DFT results

According to PBEsol, zinc-blende aluminum phosphide (space group F-43m, #216) (+2% biaxial strain in (001), no Poisson relaxation) has a strain energy of 9.467 meV per atom and an average in-plane stress (tensile positive) of 3.585 GPa.
When YN (Fm-3m) is measured, the smallest direct gap is 1.45 eV (powder, optical absorption edge). According to RPBE, rock-salt YN (space group Fm-3m) has a computed direct gap Eg,dir of 0.567 eV.
According to PBEsol, ordered AlP0.5As0.5 (space group R-3m, #166) has a lowest Γ-point phonon frequency excluding acoustic modes (imaginary reported as negative) of 138.3 cm⁻¹.
When unstrained TiN (Fm-3m) is measured, the plasma energy is 7 eV. According to PBEsol, titanium nitride (-0.5% biaxial strain parallel to (110)) has a density of electronic states g(E) within roughly 0.2 eV on either side of the Fermi level of 0.400 states/eV per atom, an average Fermi velocity of 7.344 10⁵ m/s, a Drude ħω_p (rms average over x, y and z) of 7.965 eV, a directionally averaged resistivity–mean free path product of 5.932 10⁻¹⁶ Ω m², a strain energy of 0.878 meV per atom and an average in-plane stress (tensile positive) of -3.122 GPa.
As measured, unstrained MgSe (zinc blende, F-43m) has a band gap of 4.05 eV (300 K). At the PBE level, wurtzite magnesium selenide (+2% biaxial strain in (0001), no Poisson relaxation) shows a computed direct gap Eg,dir of 2.441 eV.
According to PET-OMat-S (machine-learned potential), rock-salt strontium selenide (space group Fm-3m, #225) (-1.2% biaxial strain parallel to (001)) has a direction-averaged lattice contribution to the thermal conductivity at 300 K of 13.60 W/m·K, a κL (⊥ c, 300 K) of 14.65 W/m·K, a κph ∥ c at 300 K of 11.50 W/m·K and a direction-averaged lattice contribution to the thermal conductivity at 300 K with every element isotopically pure of 14.43 W/m·K.
At the PBEsol level, Al2CuNi (space group P4/mmm, #123) shows a ΘD (elastic) of 491.4 K.
At the PET-OMAD-S (machine-learned potential) level, ordered Na0.5Li1.5Te (space group Pn-3m, #224) shows a bulk elastic modulus of 27 GPa.